polar orthorhombic ZrO₂, shear strain of +1.5% between the [010] and [100] directions | BLYP | theoretical smallest direct gap: 3.967 eV [measured: unstrained ZrO2 (monoclinic, P21/c): smallest direct gap 5.3 eV (electron energy loss spectroscopy)]
C5H4N2O3S2 (P-1) | HSE06+D3 | theoretical smallest direct gap: 3.459 eV
CO₂ (#60), under 3 GPa pressure | GW (G₀W₀@HSE06) | theoretical smallest direct gap: 10.88 eV
GaHgCdCuSe₄ (#82) | DFT-HSE06 | theoretical smallest direct gap: 0.898 eV
Pb2BeSTe2 (I4/mmm) | DFT-HSE06 | theoretical smallest direct gap: 1.859 eV
InY₃Te₆ (#160) | HSE06+D3(BJ) | theoretical smallest direct gap: 1.524 eV
C54 Al₂Ru, (001) biaxial strain, ε = +2% | optB86b-vdW | theoretical smallest direct gap: 1.160 eV
MgBe3Po4 (P-43m) | LAK | theoretical smallest direct gap: 1.605 eV
CTe₂ (#136), under 1.5 GPa pressure | B3PW91 | theoretical smallest direct gap: 2.398 eV
RhBaO₆I (#149) | DFT-r2SCAN (remark: doubtful: two programs disagree under PBEsol) | theoretical smallest direct gap: 2.206 eV
open-framework Si (Si24) (Cmcm), +3.38% shear strain between [010] and [100] | AM05 | theoretical smallest direct gap: 0.461 eV [measured: unstrained Si (Cmcm): smallest direct gap 1.39 eV (powder, optical absorption edge)]
C₇H₃AtN₄ (#4), under 1.5 GPa pressure | DFT (LDA) | theoretical smallest direct gap: 2.035 eV
ordered Hg₀.₂Zn₀.₈S₀.₄Se₀.₆ (#160), under biaxial strain of -2.4% in the (101̄0) plane, other dimensions fixed | DFT-HSE06 | theoretical smallest direct gap: 1.969 eV | energy relative to the unstrained cell: 13.67 meV/atom | mean in-plane stress, positive in tension: -4.012 GPa
C6H5I2N (P212121), +2% biaxial strain in the (010) plane, other dimensions held | HSEsol+SOC | theoretical smallest direct gap: 3.744 eV
C₁₂H₁₄Cl₂P₂O₈ (#2) | DFT (LDA) | theoretical smallest direct gap: 3.175 eV
VNO₂F₆ (#65), under 0.5 GPa pressure | rMS-RPBEl | theoretical smallest direct gap: 3.612 eV